First-principles data

| compound | symmetry | case | method | remark | magnetization M [μB/atom] | experimental value |
|---|---|---|---|---|---|---|
| CrFe2 | Fmmm | (001) surface, 17.8 Å film | GGA-PBEsol | not the ground state | 1.2 | - |
| rutile VO2 | - | (100) facet, 6.8 Å thick film | RPBE | - | 0.3 | - |
| Ni3Fe2Mn | P2/m, #10 | (001) facet, 6.1 Å thick film | DFT-LDA | - | 1.8 | - |
| FeMo | Cmme, #67 | - | GGA-PBE | - | 1.1 | - |
| CuCo6 | R-3m, #166 | (11-20) facet, 6.1 Å thick film | GGA-PBEsol | - | 1.5 | - |
| CoSbO4 | I-4m2 | (100) surface, 5.9 Å film | GGA-PBE | doubtful | 0.4 | - |
| BiMnSbTe4 | R3m, #160 | - | GGA-PBE | - | 0.7 | - |
| Ni6FeMn | Fm-3m, #225 | - | r²SCAN | - | 1.4 | - |
| CoFe5Mn2 | C2/m, #12 | - | GGA-PBEsol | - | 1.8 | - |
| Mn2ZrSnO6 | R3 | - | MS2 | not the ground state | 1.0 | - |
| CrTiSb2 | P-3m1, #164 | (11-20) facet, 8.1 Å thick film | r²SCAN | - | 0.9 | - |
| AlVSe4 | P2/m | - | DFT-LDA | - | 0.0 | - |
| Ni2PtPdCo2Fe2 | R3m, #160 | - | GGA-PBEsol | - | 1.4 | - |
| NbVO4 | I-4m2, #119 | - | AM05 | - | 0.3 | - |
| Ni2Fe3 | - | (110)-oriented film, t_film ≈ 8 Å, surface ∥ parent {321}_cubic, outermost Fe → Ru | DFT-LDA | - | 1.3 | - |
| Cu4AgCo2 | C2/m, #12 | - | vdW-DF-C09 | - | 0.5 | - |
| Ag3Cr3Se2STe3 | Cm | - | rSCAN | - | 0.8 | - |
| ferrite (Fe) | - | (110) facet, 8.0 Å thick film | GGA-PBEsol | - | 2.4 | - |
| Ru2RhCo2 | R3m | (11-20) surface, 6.5 Å film | r²SCAN | - | 1.0 | - |
| Co2Fe | P-3m1, #164 | (0001) facet, 18.5 Å thick film | GGA-PBE | - | 2.0 | - |
| SnGeCr4Si2Se12 | - | sheet | DFT-LDA | - | 0.6 | - |
| alpha-Co | P6_3/mmc, #194 | (0001) facet, 17.8 Å thick film | GGA-PBE | - | 1.7 | - |
| L12 Pt3Mn | - | - | r²SCAN | - | 1.1 | saturation moment per atom = 1.01 μB |
| HfCoNiSi2 | I-4m2 | - | GGA-PBE | - | 0.1 | - |
| Ni2Co2Fe | - | (100)-oriented film, around 11 Å in thickness, indices relative to the ordered structure's axes, outermost Co exchanged for Cu | r²SCAN | - | 1.3 | - |
| FeNi | P-6m2, #187 | (11-20) facet, 6.2 Å thick film | GGA-PBEsol | - | 1.7 | - |
| GaCo3Fe2 | P4/mmm, #123 | - | GGA-PBE | - | 1.6 | - |
| Ir6CrMnSi8 | R3, #146 | - | GGA-PBEsol | - | 0.2 | - |
| FeTiCl6 | R3, #146 | - | HSEsol | - | 0.5 | - |
| EuS | Fm-3m, #225 | - | DFT-LDA | - | 3.4 | saturation moment per atom = 3.45 μB |
| Ag4GdLi3 | Im-3m, #229 | - | GGA-PBEsol | - | 0.9 | - |
| AuCoMn2 | P4/mmm, #123 | - | GGA-PBE | not the ground state | 2.2 | - |